Computed values

CaReH9 [P63/mmc] was studied in GGA-PBE, where its volume equals 8 Å³ per atom.
Hg2AsI [R3m] was studied in DFT-LDA, where its volume equals 32 Å³ per atom.
Within GGA-PBE, Zr2Pt2SiGe3 [Pm] is found to have a volume of 18 Å³ per atom.
Within MACE-MPA-0 (machine-learned potential), fcc Co is found to have a volume of 11 Å³ per atom. Experimentally, it has a volume of 11.13 Å³/atom (291 K, diffraction).
Within EAM (force field), Al2WMo3 [P2/m] is found to have a volume of 16 Å³ per atom.
LiTlGe [P63mc] was studied in GGA-PBEsol, where its volume equals 22 Å³ per atom.
Within PET-OMat-S (machine-learned potential), Ga3AlPAs3 [Cm] is found to have a volume of 23 Å³ per atom.
Within MACE-MPA-0 (machine-learned potential), AgAl5 [C2/m] is found to have a volume of 17 Å³ per atom.
MoWO4 [P-6m2] was studied in PBE+D3(BJ), where its volume equals 12 Å³ per atom.
Within vdW-DF-C09, Cd2ZnHgTe4 [Cm] is found to have a volume of 32 Å³ per atom.
Within SevenNet-l3i5+D3(BJ) (machine-learned potential), SnGeO4 [Cmmm] is found to have a volume of 11 Å³ per atom.
tetragonal TlS [I4/mcm] was studied in PET-OMat-S (machine-learned potential), where its volume equals 28 Å³ per atom. In the lab, TlS (I4/mcm) shows a volume of 25.76 Å³/atom (diffraction).
Within Tersoff (force field), SiC [Cm] is found to have a volume of 11 Å³ per atom. In the lab, SiC (51-layer polytype, R3m) shows a volume of 10.34 Å³/atom (diffraction).
FeNi3Si2 [Amm2] was studied in GGA-PBEsol, where its volume equals 11 Å³ per atom.
Zn3Pb [Pm-3m] was studied in RPBE, where its volume equals 20 Å³ per atom.
Within DFT-LDA, Na4Ta3NbO12 [Im-3m] is found to have a volume of 12 Å³ per atom.
MnZn3 [P63/mmc] was studied in GGA-PBE, where its volume equals 14 Å³ per atom. In the lab, MnZn3 (Pm-3m) shows a volume of 14.38 Å³/atom (diffraction).
HfTiSi2 [P21/m] was studied in GGA-PBEsol, where its volume equals 16 Å³ per atom.
Within PET-OMAD-S (machine-learned potential), In2GaAlAs4 [Cm] is found to have a volume of 25 Å³ per atom.
Nb6GaGe [Pm-3] was studied in GGA-PBE, where its volume equals 17 Å³ per atom.
LaTeO [Cmce] was studied in MACE-MPA-0 (machine-learned potential), where its volume equals 23 Å³ per atom.
spinel ZnSc2S4 was studied in MACE-MPA-0 (machine-learned potential), where its volume equals 21 Å³ per atom.
Sr3P4 [Fdd2] was studied in r²SCAN, where its volume equals 26 Å³ per atom. In the lab, it shows a volume of 25.90 Å³/atom (diffraction).
CrGe2Se2S [Immm] was studied in PET-OMat-S (machine-learned potential), where its volume equals 21 Å³ per atom.
Within SevenNet-l3i5 (machine-learned potential), YVO4 [I41/amd] is found to have a volume of 14 Å³ per atom. Experimentally, it has a volume of 13.28 Å³/atom (diffraction).
Within PW91, NaLiTaNbO6 [R3] is found to have a volume of 12 Å³ per atom.
Ni was studied in GGA-PBEsol, where its volume equals 10 Å³ per atom. Experiment gives it a volume of 10.94 Å³/atom (293 K, diffraction).
Within rev-vdW-DF2, WMoO6 [Amm2] is found to have a volume of 13 Å³ per atom.
cubic antiperovskite Ca3NAs was studied in GGA-PBEsol, where its volume equals 21 Å³ per atom. When Ca3NAs (Pnma) is measured, the volume is 21.54 Å³/atom (diffraction).
Nowotny–Juza LiZnAs was studied in GGA-PBE, where its volume equals 18 Å³ per atom.
Pd2CoCuIn8 [P422] was studied in GGA-PBEsol, where its volume equals 19 Å³ per atom.
Within MACE-MPA-0 (machine-learned potential), HfTa3Se7O [Pmm2] is found to have a volume of 23 Å³ per atom.